DFT (PBEsol) gives ordered BaCdSi₀.₂₅Ge₀.₇₅ in I4mm (remark: without LO-TO splitting) a top optical phonon of 210 cm⁻¹.
PET-OMAD-S (machine-learned potential) gives AgAl₄ in R3̄m (+1% uniaxial strain along [11-20]) (remark: without LO-TO splitting) a top optical phonon of 323 cm⁻¹.
HSE06 hybrid DFT predicts that HfTiLi in P4/nmm (remark: without LO-TO splitting) has a top optical phonon of 326 cm⁻¹.
HSE06 hybrid DFT predicts that Rb₂AgF₅ in P4/mmm (remark: without LO-TO splitting) has a top optical phonon of 562 cm⁻¹.
DFT (PBEsol) gives SnHg₂Cd₂S₅ in Imm2 (remark: without LO-TO splitting) a top optical phonon of 274 cm⁻¹.
r2SCAN meta-GGA predicts that CdZn3TeSSe2 in Amm2 (remark: without LO-TO splitting) has a top optical phonon of 257 cm⁻¹.
DFT (PBEsol) predicts that wurtzite BeTe (+0.75% biaxial strain in the (11-20) plane) (remark: without LO-TO splitting) has a top optical phonon of 502 cm⁻¹. Measurements on BeTe (F-43m) find a highest zone-centre phonon of 461 cm⁻¹ (film, Raman scattering).
r2SCAN meta-GGA gives GaAl₂N₃ in P4/nmm (at 20 GPa) (remark: without LO-TO splitting) a top optical phonon of 889 cm⁻¹.
PET-OMat-S (machine-learned potential) predicts that Ti4CN3 in I4/mmm (remark: without LO-TO splitting) has a top optical phonon of 649 cm⁻¹.
PET-OMAD-S (machine-learned potential) gives CuAlBi in P6₃mc (remark: without LO-TO splitting) a top optical phonon of 245 cm⁻¹.
SevenNet-l3i5+D3(BJ) (machine-learned potential) predicts that SeICl in P1 (remark: without LO-TO splitting) has a top optical phonon of 332 cm⁻¹.
r2SCAN meta-GGA predicts that BaPdGe₃ in I4mm (-1% uniaxial strain along [110]) (remark: without LO-TO splitting) has a top optical phonon of 204 cm⁻¹.
optPBE-vdW predicts that TaPd₂ in Immm (+3.6% biaxial strain in the (001) plane, other dimensions held) (remark: without LO-TO splitting) has a top optical phonon of 180 cm⁻¹.
r2SCAN meta-GGA gives Mg₃Al₃Sb₃SO₂ in Cm (on the lattice of Cd3Al3Sb3SO2) (remark: without LO-TO splitting) a top optical phonon of 668 cm⁻¹.
PET-OMat-S+D3(BJ) (machine-learned potential) gives Ba₃PtO₄ in I4/mmm (+1% biaxial strain in the (001) plane) (remark: without LO-TO splitting) a top optical phonon of 585 cm⁻¹.
DFT (PBEsol) gives Mg₂Cd₅STe₆ in R3m (+2.4% biaxial strain in the (0001) plane) (remark: without LO-TO splitting) a top optical phonon of 352 cm⁻¹.